First-principles data

formula & space group & system & theory & remark & result & observed \\
\hline
Au3Cd & Pm-3m, no. 221 & under 12 GPa pressure & PET-OMAD-S (machine-learned potential) & - & lowest optical-branch frequency at the BZ center (negative for an imaginary mode) 93.94 1/cm & - \\
Si2CGe & R3m, no. 160 & ε_[0001] = -1.5%, uniaxial & GFN1-xTB (tight binding) & - & average volume per atom 16.5 A^3/atom & - \\
BaPbSn2O6 & Amm2, no. 38 & +1.6% (001) biaxial strain, out-of-plane dimension fixed & HSE06@PBE & - & computed band-gap energy 1.85 eV & - \\
InGaTe2 & I222, no. 23 & -4.5% equibiaxial strain in (001) & r²SCAN & without LO-TO splitting & highest Γ-point phonon frequency 216 1/cm & - \\
SiPt & I-4m2, no. 119 & - & GGA-PBE & - & density of states within about 0.2 eV of the Fermi energy 0.490 states/eV per atom & - \\
LiBiHfTiO6 & F-43m, no. 216 & under 3 GPa pressure & r²SCAN & - & average volume per atom 12.2 A^3/atom & - \\
bcc Au & - & - & GGA-PBE & - & average volume per atom 18.0 A^3/atom & Au (Fm-3m): volume 16.96 Å³/atom (diffraction) \\
CsCl-type IrAl & - & under 2 GPa pressure & revTPSS & - & ⟨vF⟩ 4.114 10⁵ m/s & - \\